- La3ScO6 (R3): PBEsol average ε_∞ 4.773, mean long-wavelength refractive index 2.185, refractive index difference n_e − n_o -0.058
- Li2PtBr6 (P-31m): LDA average ε_∞ 4.412, mean long-wavelength refractive index 2.100
- zinc blende aluminum antimonide: SOGGA11 (remark: doubtful) average ε_∞ 12.73, mean long-wavelength refractive index 3.568; vs lab value: electronic permittivity = 10.2 (optical dielectric constant), refractive index = 3.2 (cubic, at 5000 nm)
- BeNaAgSiSe4 (I-4): PBEsol average ε_∞ 6.941, mean long-wavelength refractive index 2.635
- Rb3KZnP2 (R3m): PBEsol (remark: doubtful) average ε_∞ 4.823, mean long-wavelength refractive index 2.196
- BaSn3O4 (P-62c): PBEsol average ε_∞ 6.404, mean long-wavelength refractive index 2.531
- ordered KI0.5Cl0.5 (P4/mmm): LDA average ε_∞ 2.684, mean long-wavelength refractive index 1.638, refractive index difference n_e − n_o -0.013
- CsYSnCl6 (P312): LDA average ε_∞ 2.979, mean long-wavelength refractive index 1.726, refractive index difference n_e − n_o -0.175
- VCoSi (F-43m): PBEsol (remark: doubtful) average ε_∞ 28.16, mean long-wavelength refractive index 5.306
- CsRbH2Br4 (I422): PBEsol average ε_∞ 2.880, mean long-wavelength refractive index 1.697, refractive index difference n_e − n_o -0.166
- Al6N4AsP (Cm): PBEsol average ε_∞ 7.294, mean long-wavelength refractive index 2.701
- Sc2TaNbO8 (I-4): PBEsol average ε_∞ 5.617, mean long-wavelength refractive index 2.370, refractive index difference n_e − n_o -0.120
- MgSc2SnO6 (P-3m1): PBEsol (remark: doubtful) average ε_∞ 4.558, mean long-wavelength refractive index 2.135
- BeZn3SeS3 (R3m): PBEsol average ε_∞ 6.183, mean long-wavelength refractive index 2.486, refractive index difference n_e − n_o 0.005
- RbCaCO3F (P-6m2): GAM average ε_∞ 2.430, mean long-wavelength refractive index 1.559, refractive index difference n_e − n_o -0.122
- Fr2NiCl6 (Fm-3m): EV93 (remark: doubtful) average ε_∞ 3.016, mean long-wavelength refractive index 1.737
- strontium zirconate (SrZrO3) (Imma): PBEsol average ε_∞ 4.666, mean long-wavelength refractive index 2.160
- Cd2BiSbO6 (R3): PBEsol average ε_∞ 5.675, mean long-wavelength refractive index 2.382
- BeCu2Cl4 (I-42m): PBEsol average ε_∞ 3.850, mean long-wavelength refractive index 1.962, refractive index difference n_e − n_o -0.020
- Pb2SO5 (C2/m): PBEsol average ε_∞ 4.133, mean long-wavelength refractive index 2.033; vs lab value: refractive index = 2.036 (visible-light mineral optics)
- ScGaO3 (R-3): PBEsol average ε_∞ 4.560, mean long-wavelength refractive index 2.135, refractive index difference n_e − n_o -0.177
- CsRbAu2O2 (Immm): PBEsol average ε_∞ 4.073, mean long-wavelength refractive index 2.018
- cesium hexafluorostannate (Cs2SnF6) (Fm-3m): r2SCAN average ε_∞ 2.037, mean long-wavelength refractive index 1.427, refractive index difference n_e − n_o 0.000
- BaMg2P2O8 (R-3): PBEsol average ε_∞ 2.936, mean long-wavelength refractive index 1.714